## LiInSeTe [R3m]
SCAN0 results
calculated band gap: 2.81 eV

## Ba4AlGa3O10 [Fmm2]
PBEsol results
mean electron effective mass: 0.22 m_e

## trigonal ordered PtSe$_{1.2}$Te$_{0.8}$ [P3m1], +2.25% strain along the [11$\bar{2}$0] axis, no transverse cell relaxation
vdW-DF3-opt2 results
density of states within about 0.4 eV of the Fermi level: 0.352 states/eV per atom

## cubic La$_4$C$_3$ [I$\bar{4}$3d]
r2SCAN results
density: 6.383 g/cm³
mean distance to the nearest neighbour: 2.570 Å
lattice constant a: 8.507 Å
mean distance from the La site to its 3 nearest neighbours: 2.570 Å

## trigonal Zr$_3$S$_5$Te [P3m1], ε_[11$\bar{2}$0] = -1.5%, uniaxial
r2SCAN+D3(BJ) results
remark: without LO-TO splitting
highest zone-center phonon frequency: 347 cm-1

## tetragonal AuPbTeF [P4/nmm], at 6 GPa
LDA results
calculated smallest direct gap: 0.738 eV

## orthorhombic ordered ScTiSi$_{0.5}$Ge$_{0.5}$ [Imma]
r2SCAN+SOC results
volume: 18.3 Å³/atom

## ScAgZnAl [F-43m], +2% biaxial strain in the (001) plane
MACE-MPA-0 (machine-learned potential) results
energy relative to the unstrained cell: 2.743 meV/atom
mean in-plane stress, positive in tension: 1.342 GPa

## monoclinic TaNb$_2$CN$_2$ [Cm]
PBEsol results
bulk modulus: 328 GPa

## monoclinic CoC$_2$N$_2$S$_2$ [C2/m], at 2 GPa
rVV10 results
largest spin moment on one atom: 0.774 μB
lab value: CoC2N2S2 (C2/m) at ambient pressure: ordered moment 3.02 μB (for Co, 1.5 K, neutron powder diffraction)

## rhombohedral YOF [R-3m]
PBEsol results
lattice constant a: 3.774 Å
lattice constant c: 18.82 Å
density: 5.317 g/cm³
mean distance to the nearest neighbour: 2.305 Å
mean distance from Y to its 8 nearest neighbours: 2.334 Å
lab value: a = 3.797, c = 18.89 Å (rhombohedral, hexagonal axes, stoichiometric), density 5.23 g/cm³ (rhombohedral, powder, X-ray density, X-ray diffraction)

## cubic trichromium silicide [Fm$\bar{3}$m], ε_[001] = +1.6%, uniaxial
PBEsol results
lowest optical phonon at the zone centre (negative if imaginary): 180.5 cm⁻¹

## triclinic ordered MgAs$_{0.5}$P$_{3.5}$ [P1]
PBEsol results
lowest optical phonon at the zone centre (negative if imaginary): 111.5 cm⁻¹

## Y4FeRuNi2 [I4/mmm]
r2SCAN results
formation energy: -0.15 eV/atom

## rhombohedral Cd$_2$Mn$_3$SSe$_4$ [R3m]
r2SCAN results
remark: not the ground state
density: 4.665 g/cm³
mean distance to the nearest neighbour: 2.533 Å
lattice constant a: 4.211 Å
lattice constant c: 51.30 Å
mean distance from the Mn site to its 4 nearest neighbours: 2.550 Å

## cubic zinc peroxide, +3% equibiaxial strain in (001), other strain components zero
PET-OMat-S (machine-learned potential) results
lowest optical phonon at the zone centre (negative if imaginary): 111.0 cm⁻¹

## tetragonal Ag$_2$CdGeS$_4$ [I$\bar{4}$2m], ε_[100] = +2%, uniaxial
PET-OMat-S (machine-learned potential) results
volume: 23.7 Å³/atom

## CrB-type YGe [Cmcm], -1.2% uniaxial strain along [100]
PBEsol results
lowest optical phonon at the zone centre (negative if imaginary): 109.7 cm⁻¹

## monoclinic In$_6$Bi$_2$SbTe$_2$Se [Cm]
PET-MAD-S 1.6 (machine-learned potential) results
remark: doubtful: the cell and its end members may not have kept one structure
energy of mixing from In6Sb3Te2Se and In6Bi3Te2Se in the C2/m structure: -0.394 meV/atom

## trigonal TePI [P3m1]
r2SCAN+D3(BJ) results
density: 5.322 g/cm³
mean distance to the nearest neighbour: 2.785 Å
lattice constant a: 3.929 Å
lattice constant c: 6.663 Å
mean distance from the P site to its 6 nearest neighbours: 2.826 Å

## monoclinic AgCNTe [Cm]
PBEsol+D3(BJ) results
calculated band gap: 1.67 eV

## rutile ruthenium dioxide, ε$_{biax}$ = +1.5% in the (110) plane
MS1 results
density of states within about 0.2 eV of the Fermi level: 0.429 states/eV per atom
energy relative to the unstrained cell: 8.978 meV/atom
mean in-plane stress, positive in tension: 9.483 GPa

## rhombohedral ordered In$_{0.75}$Ga$_{0.125}$Al$_{0.125}$P [R3m]
PBEsol results
calculated band gap: 0.62 eV

## cubic TaTiMn$_4$ [F$\bar{4}$3m]
r2SCAN results
remark: doubtful
lowest optical phonon at the zone centre (negative if imaginary): 160.0 cm⁻¹